DFT results

Experiment gives undoped AgInS2 (chalcopyrite, I-42d) a band gap of 1.9 eV. Within r2SCAN50, a gallium-for-indium substitution (GaIn) in chalcopyrite silver indium sulfide (1 of 10 replaced) is found to have a calculated max. energy gap near E_F of 4.299 eV and a calculated electronic gap between occupied and empty levels of 4.299 eV.

An iodine-for-selenium substitution (ISe) (next to 1 Cd and 3 Mg) in ZnCdMgSe3 (space group P3m1) (1 of 12 replaced) was studied in PBEsol+D3(BJ) (remark: doubtful: it includes the strain energy of another functional's geometry), where its substitutional energy equals 1.27 eV.

The (11-20) face of CrTl2NaCl6 (space group P-3m1) (13.8 Å thick) was studied in r2SCAN+rVV10 (remark: doubtful: it includes the strain energy of another functional's geometry), where its specific surface energy equals 0.18 J/m².

Experiment gives GeS2 (I-42d) a volume of 22.88 Å³/atom (diffraction). Within vdW-DF, GeS2 (germanium disulfide) (space group P42/nmc) is found to have a volume of 24.6 Å³ per atom.

Within HISS, Tl3AlAu4Ti4 (space group P-43m) is found to have a hole effective mass m_h* harmonically averaged over directions of 0.949 m0, a Hill-averaged shear modulus G_H of 44.01 GPa, a Young's modulus (Voigt–Reuss–Hill average) of 118.3 GPa, a highest zone-center phonon frequency of the computed cell of 307.9 1/cm, a ΔH_mix relative to TiAuAl (F-43m) and TiAuTl (F-43m) of -6.404 meV atom⁻¹ and a VRH Poisson's ratio of 0.344.

The (001) face of Ga2Ti3N (space group P4132) (6.8 Å thick) was studied in DFT-PBEsol, where its specific surface energy equals 2.28 J/m².

The (110) face of ordered Hf0.25Zr0.5Ti0.25N (space group P4mm) (11.2 Å thick) was studied in MS-PBEl, where its E_vac − E_F equals 2.06 eV.

The (100) face of InPd2BaGe (space group P4/nmm) (4.5 Å thick) was studied in r2SCAN+D3(BJ)-ATM, where its E_vac − E_F equals 3.07 eV.

Within DFT-PBEsol, the (010) surface of HfNb2MoC4 (space group C2/m) (7.9 Å film) is found to have a N(E) within ~0.2 eV of E_F of 0.527 states/eV per atom.

In substituting for Zn in Rb2CaZn2S4 (space group C2/m) (1 in 8) was studied in HSE12, where its calculated max. energy gap near E_F equals 1.935 eV, its calculated electronic gap between occupied and empty levels equals 1.057 eV, its net μ_spin per cell equals 1 μ_B and its largest single-site spin moment (m_max) equals 0.273 μ_B.

The (11-20) face of VTiZr2C4 (space group R3m) (7.9 Å thick) was studied in PET-MAD-S 1.6 (machine-learned potential), where its specific surface energy equals 3.28 J/m².

A mercury-for-gold substitution (HgAu) (10-fold site) in Au6Pd (space group P4/mmm) (1 of 24 replaced) was studied in rev-vdW-DF2, where its N(E) within ~0.4 eV of E_F equals 0.303 states/eV per atom.

Within PET-OMAD-S (machine-learned potential), ZnLi3Ru2Zr6 (space group I4mm) is found to have an isotropic aggregate V_S of 2.287 km s⁻¹ and a Debye temperature from elastic wave velocities of 293.5 K.

NiAs-type titanium monosulfide was studied in DFT-PBEsol, where its N(E) within ~0.4 eV of E_F equals 0.564 states/eV per atom.

Within DFT-PBEsol, a neutral silver vacancy defect (VAg) in AgPd3Ca2 (space group R-3m) (supercell size: 24 atoms) is found to have a N(E) within ~0.4 eV of E_F of 0.443 states/eV per atom.

The (001) face of AlAu4 (space group P213) (13.8 Å thick) was studied in DFT-r2SCAN, where its specific surface energy equals 1.09 J/m².

Within DFT-r2SCAN, ordered YSc2Al1.5In0.5N5 (space group C2/m) is found to have an average distance from In to its 6 nearest neighbors of 2.310 Å and an average distance from Al to its 6 nearest neighbors of 2.157 Å.

NbTi4Zr2N7 (space group R-3m) was studied in DFT-r2SCAN, where its lattice parameter a equals 3.086 Å and its lattice constant c equals 52.96 Å.

Within DFT-PBEsol, the neutral aluminum self-interstitial (Al_i) in Al3AgLa3Ge2 (space group P31m) (relative to the pure elements, supercell of 27 atoms) is found to have an energy of formation of 2.54 eV.

The (110) face of Ga2In3Mg4 (space group C2/m) (8.0 Å thick) was studied in DFT-PBEsol (remark: doubtful: the cells may differ in a second way, such as a distortion that only some of them made, so their differences needn't come from the stated change), where its E_vac − E_F equals 3.98 eV.

Within SCAN+rVV10, the (001) surface of YIrGa (space group Pnma) (15.4 Å film) is found to have a N(E) within ~0.2 eV of E_F of 0.625 states/eV per atom.

Within EV93, the (11-20) face of Sc2Te3 (scandium(III) telluride) (space group R-3) (14.1 Å thick) is found to have an ionisation energy of 5.15 eV.

Within DFT-r2SCAN, a nitrogen-for-hydrogen substitution (NH) (1-fold site) in Rh3Ca4H12 (space group Im-3m) (1 of 24 replaced) (remark: doubtful) is found to have a substitutional energy of 0.54 eV.

The (111) surface of Hf6Al2N (space group Fm-3m) (20.1 Å film) was studied in DFT-r2SCAN, where its N(E) within ~0.2 eV of E_F equals 0.894 states/eV per atom.

Within DFT-r2SCAN, neutral antisite hafnium on the copper sublattice (HfCu) (11-fold site) in Al2Cu4HfSr (space group P-6m2) (supercell size: 32 atoms) is found to have a N(E) within ~0.4 eV of E_F of 0.513 states/eV per atom.

Within DFT-HSE06, a neutral iridium vacancy defect (VIr) (site 1 of 3) in Ir5Ti6 (space group Cmmm) (supercell size: 33 atoms) is found to have a N(E) within ~0.4 eV of E_F of 0.542 states/eV per atom.

Cd2SnPbP4 (space group I-4) was studied in PBEsol+D3, where its volume equals 25.0 Å³ per atom.

The (110) surface of Ge2STe (space group P21/m) (13.1 Å film) was studied in HSEsol+SOC, where its calculated E_g^dir equals 1.178 eV.

A neutral tungsten vacancy defect (Va_W) (site 4 of 4) in W11V5 (space group P4/mmm) (supercell size: 32 atoms) was studied in r2SCAN+SOC, where its N(E) within ~0.4 eV of E_F equals 0.626 states/eV per atom.

Within DFT-HSE06, an yttrium-for-niobium substitution (YNb) in AlNb2C MAX phase (1 of 16 replaced) is found to have a N(E) within ~0.4 eV of E_F of 0.284 states/eV per atom.

Within DFT-r2SCAN, a thin (10-10)-oriented layer of SnAgLu (t ≈ 8 Å, outermost Ag atoms replaced with Cu) is found to have a N(E) within ~0.2 eV of E_F of 0.558 states/eV per atom.

Within DFT-HSE06, the (10-10) surface of Ca2RhZn3 (space group P63/mmc) (13.8 Å film) is found to have a calculated bandgap energy of 0.00 eV.